First-principles data

We ran DFT (LDA) on cubic perovskite YAlO3 (under 10 GPa) and found that its calculated smallest valence-to-conduction band gap at the same k-point is 3.425 eV.
When wurtzite CdTe (P63mc) is calculated with DFT-PBE, the calculated smallest valence-to-conduction band gap at the same k-point is 0.592 eV. When CdTe (P63mc) is measured, the band gap is 1.47 eV (film, UV-Vis absorption).
We ran DFT-r2SCAN on Al2AsSb (#156) and found that its calculated smallest valence-to-conduction band gap at the same k-point is 0.754 eV.
When In2PAs (#156) is calculated with DFT-HSE06, the calculated smallest valence-to-conduction band gap at the same k-point is 0.627 eV.
When Al2CO (#187) (under 9 GPa) is calculated with PBE0@PBE, the calculated smallest valence-to-conduction band gap at the same k-point is 3.914 eV.
We ran r2SCAN+rVV10 on ZrHfO4 (#115) (+3.6% strain along [110], no Poisson relaxation) and found that its calculated smallest valence-to-conduction band gap at the same k-point is 4.538 eV.
When Sn2SiGeO8 (Immm) is calculated with HSE06@PBE, the calculated smallest valence-to-conduction band gap at the same k-point is 3.297 eV.
When InN is calculated with DFT-HSE06, the calculated smallest valence-to-conduction band gap at the same k-point is 0.679 eV. Experimentally, it has a band gap of 0.7 eV (photoluminescence).
When Ga2BAs3 (#156) (under 1.5 GPa) is calculated with RPBE, the calculated smallest valence-to-conduction band gap at the same k-point is 0.174 eV.
We ran DFT-HSE06 on an isolated sheet of Bi4Se3Te3 and found that its calculated smallest valence-to-conduction band gap at the same k-point is 1.662 eV.
We ran DFT (LDA) on HfTiO4 (#88) and found that its calculated smallest valence-to-conduction band gap at the same k-point is 3.334 eV.
When Ba2ZrPbO6 (#225) is calculated with DFT-HSE06, the calculated smallest valence-to-conduction band gap at the same k-point is 3.405 eV.
When In2GaAl3N6 (#156) is calculated with PBEsol0, the calculated smallest valence-to-conduction band gap at the same k-point is 2.808 eV.
We ran DFT-HSE06 on ScGaAlInO6 (R3) and found that its calculated smallest valence-to-conduction band gap at the same k-point is 5.085 eV.
When Al2NP (#156) ((0001) in-plane biaxial strain of +0.5%) is calculated with DFT-HSE06, the calculated smallest valence-to-conduction band gap at the same k-point is 0.238 eV.
When TiSiC2 (#156) ([11-20] axis strained uniaxially by -2.4%) is calculated with PBE0, the calculated smallest valence-to-conduction band gap at the same k-point is 2.096 eV.